monoclinic Fe4B3 in C2/c, No. 15 by DFT-PBEsol -> a-axis lattice constant 6.355 Å, length of lattice vector b 4.924 Å, c lattice constant 7.540 Å, calculated density 7.337 g/cm^3, ⟨dNN⟩ 1.948 Å, β (conventional cell) 101.1 °
tetragonal LuScCu2O2Se2 in P4mm, No. 99 by SevenNet-0+D3(BJ) (machine-learned potential) -> volume per atom 14.7 Å^3/atom
C13H10N4O5 in C2, +1.5% biaxial strain in the (010) plane by HSE06+D3 -> first-shell C bond distance (max.) 1.457 Å, εzz (z normal to the (010) plane) -0.993 %
rhombohedral SrBi2SnO6 in R3, No. 146, -1.6% isotropic strain within the (10-10) plane by DFT-PBEsol -> volume per atom 15.3 Å^3/atom
rock-salt YSe in Fm-3m, No. 225, uniaxial strain ∥ [001]: -1.6% by DFT-r2SCAN -> volume per atom 23.6 Å^3/atom [experiment: unstrained YSe (Fm-3m): volume = 23.19 Å³/atom (diffraction)]
cubic CsPbBr3 in Pm-3m, No. 221, uniaxial strain ∥ [110]: +0.5% by SCAN -> conduction-band effective mass 0.22 mₑ
tetragonal Hf3VRh4 in I4/mmm, No. 139, constrained to the Nb3VRh4 lattice by DFT-HSE06 -> calculated Eg 0.00 eV
ZrPt6Ag in Cmmm, Cmmm order by DFT-PBEsol -> E_form -0.51 eV atom⁻¹
Al2GaTe3 in C2/m by PET-OMAD-S+D3(BJ) (machine-learned potential) -> B0 31 GPa
rhombohedral WRu4NiAl2 in R-3m, No. 166, +1.2% isotropic strain within the (10-10) plane by PBEsol+DMFT -> highest long-lived on-site d-electron moment in the paramagnetic (PM) phase 0.243 Bohr magnetons, max. instantaneous d moment 1.473 Bohr magnetons, effective mass enhancement 1.363
trigonal CaEu2Al6Ge6 in P-31m, No. 162, -4.5% isotropic strain within the (0001) plane by MACE-MPA-0 (machine-learned potential) -> strain-induced change in total energy 28.64 meV atom⁻¹, average in-plane normal stress (+ tensile, − compressive) -4.951 GPa
monoclinic Au2HgGeS3Se in Cm, No. 8 by PET-OMAD-S (machine-learned potential) -> volume per atom 22.7 Å^3/atom
monoclinic BaBiO3 in C2/m, No. 12 by DFT-PBEsol -> volume per atom 16.4 Å^3/atom [experiment: volume = 16.51 Å³/atom (diffraction)]
tetragonal LiCuHgSiS4 in I-4, No. 82 by DFT-r2SCAN -> calculated direct gap Eg,dir 1.190 eV
monoclinic SrGe3Te4 in Pm, No. 6, constrained to the BaGe3Te4 lattice by SCAN0 -> calculated direct gap Eg,dir 1.736 eV, median optical transition energy E_med 4.108 eV
orthorhombic Nb2MoO8 in Cmm2, No. 35 by DFT-PBEsol -> volume per atom 13.9 Å^3/atom
orthorhombic LuZrSi2 in Amm2, No. 38, constrained to the YLuSi2 lattice by DFT-r2SCAN -> polycrystalline transverse sound velocity 2.995 km/s, ΘD (elastic) 357.8 K
Ag5Li3 in P4/mmm, at 9 GPa by DFT-r2SCAN -> calculated Eg 0.00 eV
MgVO3 in Cmcm by MACE-MPA-0 (machine-learned potential) -> B0 102 GPa
tetragonal V5ReFe4 in P4/mmm, No. 123 by rVV10 -> C13 160.8 GPa, C33 304.6 GPa, C44 81.28 GPa, maximum site-projected spin moment 1.103 Bohr magnetons, νH 0.334, aggregate compressional wave velocity VP 6.077 km/s
PtSe2O6F2 in P-3 by r²SCAN+rVV10 -> volume per atom 14.3 Å^3/atom
rhombohedral YTlB2O6 in R-3, No. 148 by MACE-MPA-0+D3(BJ) (machine-learned potential) -> C44 46.13 GPa, νH 0.338, aggregate compressional wave velocity VP 5.767 km/s, polycrystalline transverse sound velocity 2.851 km/s, ΘD (elastic) 417.5 K
BiAs2InSe2Te4 in Pm, -3% biaxial strain in the (001) plane by rev-vdW-DF2 -> volume per atom 28.2 Å^3/atom
trigonal RuAg2Cu3 in P3m1, No. 156 by DFT-PBEsol (remark: doubtful) -> maximum site-projected spin moment 0.411 Bohr magnetons
tetragonal La3Ni2S6 in I4/mmm, No. 139, -1.2% isotropic strain within the (001) plane by DFT-PBEsol -> density of electronic states g(E) within roughly 0.4 eV on either side of the Fermi level 0.563 states/eV per atom, strain-induced change in total energy 3.375 meV atom⁻¹, average in-plane normal stress (+ tensile, − compressive) -2.170 GPa
tetragonal VZnHgGa in I4/mmm, No. 139 by DFT-HSE06 -> calculated Eg 0.00 eV
BaPbTa2O6 in P4/mmm, -1% biaxial strain in the (001) plane by v2-sregTM -> calculated Eg 0.00 eV
orthorhombic Sc2CoAs in Amm2, No. 38, -2.4% isotropic strain within the (010) plane by DFT-HSE06 -> calculated Eg 0.00 eV
perovskite SrFeO3, collinear up-up-down state by MS-B86bl -> calculated Eg 0.00 eV [experiment: SrFeO3 (Pm-3m): band gap = 0.0 eV (film, ellipsometry)]
tetragonal Ba6MgAg in I4/mmm, No. 139 by DFT-r2SCAN -> density of electronic states g(E) within roughly 0.2 eV on either side of the Fermi level 1.204 states/eV per atom, Hill-averaged shear modulus GH 7.26 GPa, E_VRH 17.99 GPa, C11 20.04 GPa, C12 8.49 GPa, C13 6.84 GPa
trigonal Zn3Ga3Si2TaO14 in P321, No. 150, constrained to the Zn3Al3Si2TaO14 lattice by DFT-HSE06 -> calculated direct gap Eg,dir 5.012 eV
tetragonal LaIr2Ga2 in P4/nmm, No. 129 by DFT-HSE06 -> B0 145 GPa